crystal; space group; system; functional; remark; result; measured
SrGeF; -; (11-20)-cut slab, thickness ≈ 8 Å, indices referred to the ordered cell, Pb substituted for the outermost Ge; r2SCAN meta-GGA; -; valence band maximum below the vacuum level 3.5 eV; -
orthorhombic TiMnGe; Ima2, #46; hafnium-for-titanium substitution (HfTi) (11-fold site), substitution level 1/12; DFT-LDA; doubtful: it includes the strain energy of another functional's geometry; substitution energy E_sub 0.1 eV; -
Sc3Ni2Ga; P4/mmm; (101) surface, 12.0 Å film; r2SCAN meta-GGA; -; surface energy 1.7 J/m2; -
orthorhombic NbW6Mo; Cmmm, #65; chromium-for-tungsten substitution (CrW) (site 2 of 3), substitution level 1/24; PET-OMat-S (machine-learned potential); -; substitution energy E_sub 0.4 eV; -
cubic FeZrF6; -; oxygen-for-fluorine substitution (OF), O doping level: 4.17%; DFT (PBEsol); -; "average DOS within approximately ±0.4 eV of the Fermi level 0.402 states/eV per atom; spin polarization around the Fermi energy -100 %; total magnetization of the cell 17 μ_B; maximum spin magnetic moment on a single atom 3.653 μ_B"; -
tetragonal Ca3Mg2Ag; P4/mmm, #123; (110) surface, film thickness 7.9 Å; HSE06 hybrid DFT; doubtful: it includes the strain energy of another functional's geometry; surface energy 0.6 J/m2; -
orthorhombic Cd3S2Te; Fdd2, #43; (010) surface, film thickness 12.8 Å; DFT-LDA; -; valence band maximum below the vacuum level 5.7 eV; -
tetragonal ScIr2In; P4/mmm, #123; silver-for-iridium substitution (AgIr), substitution level 1/16; SOGGA11; -; average DOS within approximately ±0.4 eV of the Fermi level 0.291 states/eV per atom; -
tetragonal Cu2ZnO4; I41/amd, #141; -; evGW@r2SCAN; "not the ground state; doubtful"; "calculated maximum gap around the Fermi energy 2.308 eV; calculated gap between the highest occupied and lowest unoccupied levels 2.308 eV"; -
hexagonal zirconium diselenide (ZrSe2); P63mc, #186; 2D form, 1-layer-thick film; HSE06+D3; -; calculated E_gap 1.2 eV; ZrSe2 (P-3m1): band gap 1.1 eV (film, doped, 1 layer, 300 K, ARPES)
tetragonal Au2GaSb; I-42d, #122; (110) surface, film thickness 6.4 Å; HISS; doubtful: the cell's symmetry or starting geometry may have kept it from a lower structure; electron work function 4.8 eV; -
PdV2Te6; -; tungsten-for-vanadium substitution (W_V) in a sheet, substitution level 1/6; DFT (PBEsol); -; "average DOS within approximately ±0.4 eV of the Fermi level 0.444 states/eV per atom; total magnetization of the cell 0.000 μ_B; maximum spin magnetic moment on a single atom 0.000 μ_B"; -
trigonal Rh2Al3; P-3m1, #164; (0001) surface, film thickness 10.2 Å; rev-vdW-DF2; -; average DOS within approximately ±0.2 eV of the Fermi level 0.529 states/eV per atom; -
stannite copper cadmium germanium selenide; -; magnesium-for-copper substitution (MgCu), substitution level 1/8; HSE06 hybrid DFT; doubtful: it includes the strain energy of another functional's geometry; substitution energy E_sub -0.7 eV; -
tetragonal CoPd4Al5; P4/mmm, #123; -; r2SCAN meta-GGA; -; enthalpy of formation -0.8 eV per atom; -
CrIr2; P-62m; neutral Ir-on-Cr antisite (site 2 of 2), 27-atom cell, Cr-rich; r2SCAN meta-GGA; -; formation enthalpy 0.5 eV; -
tetragonal Sc2NiGa; P4/mmm, #123; (110) surface, film thickness 6.8 Å; HSE06 hybrid DFT; -; electron work function 3.8 eV; -
ScZr2Zn3; P4/mmm; -; vdW-DF3-opt1; -; calculated E_gap 0.0 eV; -
orthorhombic Zr2TiRh3; Immm, #71; (001) surface, film thickness 21.9 Å; HSE06 hybrid DFT; -; calculated E_gap 0.0 eV; -
monoclinic Rb2TcBr2I4; C2/m, #12; (110) surface, film thickness 12.3 Å; HSE06 hybrid DFT; doubtful: it includes the strain energy of another functional's geometry; surface energy 0.0 J/m2; -
Ca3W2N6; -; (101)-cut slab, thickness ≈ 8 Å, indices referred to the ordered cell, P substituted for the outermost N; HISS; -; valence band maximum below the vacuum level 5.7 eV; -
hexagonal molybdenum mononitride (MoN); P63/mmc, #194; zirconium-for-molybdenum substitution (ZrMo) (site 1 of 2), substitution level 1/36; BEEF-vdW; doubtful: it includes the strain energy of another functional's geometry; substitution energy E_sub -2.3 eV; -
tetragonal Zr2AgS4; I41/amd, #141; hafnium-for-zirconium substitution (HfZr), substitution level 1/8; AM05; -; substitution energy E_sub 0.1 eV; -
In2Si2O7; C2/m; Nb substituting for Si, 25% Nb; HISS; -; total magnetization of the cell 1 μ_B; -
orthorhombic Pb3ZnSTe3; Amm2, #38; -; r2SCAN meta-GGA; -; mean atomic volume 33 Å³/atom; -
orthorhombic SbAsS3; Pnma, #62; lead-for-antimony substitution (PbSb), substitution level 1/8; r2SCAN+D3(BJ); -; ⟨d_NN⟩ (dopant site, 3-fold coordination) 2.846 angstrom; -
tetragonal PtPd2Al; I4/mcm, #140; (101) surface, film thickness 4.4 Å; DFT (PBEsol); -; surface energy 1.8 J/m2; -
tetragonal Ca2PtAuN; P4/mmm, #123; -; HSE06 hybrid DFT; -; average DOS within approximately ±0.4 eV of the Fermi level 0.370 states/eV per atom; -
tetragonal VWRu; P4/nmm, #129; (100) surface, film thickness 7.6 Å; rev-vdW-DF2; doubtful: it includes the strain energy of another functional's geometry; surface energy 3.4 J/m2; -
ZrTa3Nb4; P4/mmm; Ti substituting for Zr, 1 in 4; r2SCAN meta-GGA; -; average DOS within approximately ±0.4 eV of the Fermi level 1.435 states/eV per atom; -
orthorhombic Cu2SiS3; Cmc21, #36; indium-for-silicon substitution (InSi), substitution level 1/6; r2SCAN meta-GGA; -; substitution energy E_sub 0.5 eV; -
tetragonal Sr2Ir4GeSb3; P-4m2, #115; neutral vacancy on the antimony sublattice (VSb) (4-fold site), 30-atom cell, chemical potentials of the pure elements; HSE06 hybrid DFT; doubtful: it includes the strain energy of another functional's geometry; formation enthalpy 2.2 eV; -